Simulation summary

crystal & space group & system & method & volume per atom [Å3/atom] & expt. \\
\hline
InCaSe & P4/nmm & - & r2SCAN+rVV10 & 26 & - \\
NbTl$_2$NaTe$_4$ & I$\bar{4}$2m & - & r2SCAN+rVV10 & 34 & - \\
Ir$_4$YYb & F$\bar{4}$3m & - & DFT-r2SCAN & 18 & - \\
FeCoAc$_2$O$_6$ & C2/m & - & r2SCAN+U & 12 & - \\
Ti$_2$HfSb & I$\bar{4}$ & no spin & DFT-r2SCAN & 20 & - \\
In$_2$Hg$_3$Se$_6$ & Cm & - & optB86b-vdW & 29 & - \\
AgSbP2Se6 & R-3 & - & DFT-r2SCAN & 27 & - \\
Tc$_2$TiSi & Fm$\bar{3}$m & - & DFT-r2SCAN & 14 & - \\
Ga$_4$Au$_5$Sb$_3$ & R$\bar{3}$m & - & DFT-PBEsol & 21 & - \\
K2LiBP2 & Immm & - & r2SCAN+rVV10 & 25 & - \\
Y$_3$Sr$_2$Li$_2$As$_3$ & I4/mmm & no spin & r2SCAN+rVV10 & 32 & - \\
La2Hg6Cd8Zn3 & R-3m & - & DFT-r2SCAN & 22 & - \\
Hf$_2$NaN$_3$ & Immm & - & DFT-r2SCAN & 12 & - \\
MoTaLiO$_6$ & P31c & - & DFT (LDA) & 10 & - \\
palladium hydride & P6$_3$/mmc & - & DFT-r2SCAN & 9 & PdH (Fm-3m): volume = 8.12 Å³/atom (diffraction) \\
Al$_2$MgGeSb$_4$ & I$\bar{4}$ & - & r2SCAN+rVV10 & 30 & - \\
silver diboride & P6/mmm & - & DFT-r2SCAN & 11 & - \\
HgIrNaH$_6$ & F$\bar{4}$3m & - & DFT-r2SCAN & 10 & - \\
LiHgBF$_6$ & P1 & - & DFT-r2SCAN & 14 & - \\
WLiO$_3$F & C2/m & - & r2SCAN+rVV10 & 12 & - \\
Pd2MnIn & Fm-3m & - & DFT-r2SCAN & 16 & - \\
caesium zirconate & Cmcm & - & DFT-HSE06 & 22 & - \\
CrSbO4 & I41md & - & r2SCAN+U & 11 & - \\
Sr3Rh4Sn4 & I-43m & - & DFT-r2SCAN & 24 & - \\